Calculated properties

When a sheet of MoTe₄Br (uniaxial strain of -1% in the sheet plane, transverse to the shortest primitive vector) is calculated with SevenNet-0 (machine-learned potential), the lowest q = 0 optical phonon frequency ν_opt (minus sign if imaginary) is 20.90 cm⁻¹.

When WMoSeSTe₂ (P3m1) (uniaxial [112̄0] strain of -1.6%) is calculated with rev-vdW-DF2, the unit cell dimension a is 3.377 Å, the cell parameter along the c axis is 13.35 Å, the theoretical density is 8.214 g/cc, the avg. NN distance rNN is 2.565 Å, the minimum first-shell coordination distance d_min of Mo is 2.432 Å and the maximum distance from Mo to its first-shell neighbors is 2.732 Å.

When Mo₂GeSi₃ (Amm2) (uniaxial [100] strain of +1.6%) is calculated with r2SCAN, the maximum distance from Mo to its first-shell neighbors is 2.698 Å and the avg. transverse strain εT is -0.204 %.

When CdGa₂S₄ (Fd3̄m) is calculated with r2SCAN, the volume is 20.2 A^3/atom. When CdGa2S4 (I-4) is measured, the volume is 22.37 Å³/atom (diffraction).

When Sn₃Ge₃Si₄ (Imm2) (uniaxial [010] strain of +0.75%) is calculated with LDA, the E_strain is 0.472 meV/atom and the uniaxial stress (+ tensile, − compressive) is 0.796 GPa.

When Mg₂HfSiO₆ (R3) is calculated with GW (G₀W₀@PBE), the calculated min. direct gap is 6.945 eV.

When Hg₂STe (P3m1) is calculated with PBEsol, the isotropic shear modulus μ (Hill approximation) is 13.71 GPa, the Young's modulus (Voigt–Reuss–Hill average) is 37.54 GPa, the elastic constant C11 is 66.40 GPa, the elastic constant C12 is 40.74 GPa, the elastic constant C13 is 34.28 GPa and the elastic constant C33 is 77.46 GPa.

When HgF2 (Fm-3m) is calculated with PBE, the isotropic shear modulus μ (Hill approximation) is 9.04 GPa, the Young's modulus (Voigt–Reuss–Hill average) is 26.19 GPa, the elastic constant C11 is 133.7 GPa, the elastic constant C12 is 61.87 GPa, the elastic constant C44 is 1.68 GPa and the isotropic Poisson ratio (VRH) is 0.449.